Computed values

According to DFT-PBEsol, Ge5C3 (space group Pm) has an average volume per atom of 14 Å³ per atom. At the rev-vdW-DF2 level, the calcium fluoride CaF2 (space group Fm-3m) (under biaxial strain of +2.4% in the (001) plane, other dimensions fixed) shows an E(ε) − E(0) of 9.577 meV atom⁻¹ and a direction-averaged in-plane stress σip (positive for tension) of 4.367 GPa. At the PET-OMat-S (machine-learned potential) level, the Pd-Co-Ni compound PdCoNi6 (space group P4/mmm) shows an average volume per atom of 11 Å³ per atom. According to PBEsol+D3(BJ), the indium gallium selenide InGaSe2 (space group P3m1) (ε_[11-20] = -3%, uniaxial) has an average volume per atom of 25 Å³ per atom. At the DFT-PBE level, TiNb (space group Pmmn) (remark: doubtful: it includes the strain energy of another functional's geometry) shows an enthalpy of formation of 0.1 eV/atom. When unstrained ZnS (sphalerite, F-43m) is measured, the band gap is 3.54 eV (298 K). At the HSE06@PBE level, zinc-blende ZnS (-1.2% (001) biaxial strain) shows a calculated direct gap Eg,dir of 3.165 eV. Measurements on KF (Fm-3m) find a band gap of 10.5 eV. At the PBEsol+D3(BJ) level, the potassium fluoride KF (space group Fm-3m) shows a calculated direct gap Eg,dir of 6.393 eV. According to revPBE, WRuIrCo (space group Pmmm) (-0.75% uniaxial strain along [100]) has a calculated band gap of 0.0 eV. According to HSE06@PBE, InAl5N6 (space group P3m1) (at 15 GPa) has a calculated direct gap Eg,dir of 2.778 eV. At the GFN1-xTB (tight binding) level, Ga4PAs2Sb (space group P1) (ordered, space group P1, 80% unlike pairs) shows an energy relative to the ordered Cm structure of -3.175 meV atom⁻¹. At the PET-OMat-S (machine-learned potential) level, SnSi5C6 (space group P3m1) shows an elastic stiffness constant C44 of 127.5 GPa. According to PBE+U, YMn2SbO6 (space group R3) has an enthalpy of formation of -2.5 eV/atom. At the DFT (r2SCAN) level, AgBiSCl2 (space group Cmcm) shows a calculated direct gap Eg,dir of 1.327 eV. At the GFN1-xTB (tight binding) level, the indium gallium aluminum phosphide In2GaAl2P5 (space group R3m) (ε_[1-100] = +3.6%, uniaxial) shows an average volume per atom of 24 Å³ per atom. At the DFT (r2SCAN) level, Na2MgSiO4 (space group C222_1) (cell parameters taken from Na2CdSiO4) shows a calculated direct gap Eg,dir of 3.869 eV. According to PET-OMat-S (machine-learned potential), the Pd-Ni-Sn compound Pd2Ni7Sn3 (space group P3m1) has an enthalpy of formation of -0.2 eV/atom. According to EAM (force field), the Fe-Co-Pd-Ni compound Fe2CoPd2Ni (space group Amm2) has an incompressibility of 161 GPa. At the DFT-PBE level, Cd2STe (space group P-4m2) shows a unit-cell parameter a of 4.446 Å, a c-axis lattice parameter of 6.253 Å, a ρ of 5.167 g/cm³, an average nearest-neighbor distance of 2.670 Å, a shortest bond length from S to its first coordination sphere of 2.618 Å and a longest S–neighbour distance in the first coordination sphere of 2.618 Å. Experimentally, Pd (Fm-3m) at ambient pressure has a plasma energy of 5.67 eV (from infrared Drude fit, optical). At the AM05 level, fcc Pd (at 7.5 gigapascals) shows a D(E) averaged from about 0.2 eV below to about 0.2 eV above EF of 2.025 states/eV per atom, an average band velocity magnitude at EF of 3.107 10⁵ m/s, a direction-averaged ωp of 7.725 eV and a ρ × λ (directional average) of 4.000 10⁻¹⁶ Ω m². In experiments on MoP (P-6m2), the volume is 14.35 Å³/atom (diffraction). According to DFT-PBEsol, MoP (space group P-6m2) has an average volume per atom of 14 Å³ per atom. According to TPSS, TiMoS5 (space group Pmn21) (at 4 GPa) has a D(E) averaged from about 0.4 eV below to about 0.4 eV above EF of 0.552 states/eV per atom. According to DFT-PBEsol, Fe4Se3F5 (space group Cmcm) (remark: not the ground state) has a magnetization M of 1.2 Bohr magnetons per atom. According to RPBE, the titanium tantalum aluminum carbide TiTaAlC (space group P-3m1) (ordered, space group P-3m1, 0% unlike pairs) has a D(E) averaged from about 0.4 eV below to about 0.4 eV above EF of 0.316 states/eV per atom. According to PBE+D3(BJ), B4N3As (space group Pmm2) has an average volume per atom of 11 Å³ per atom.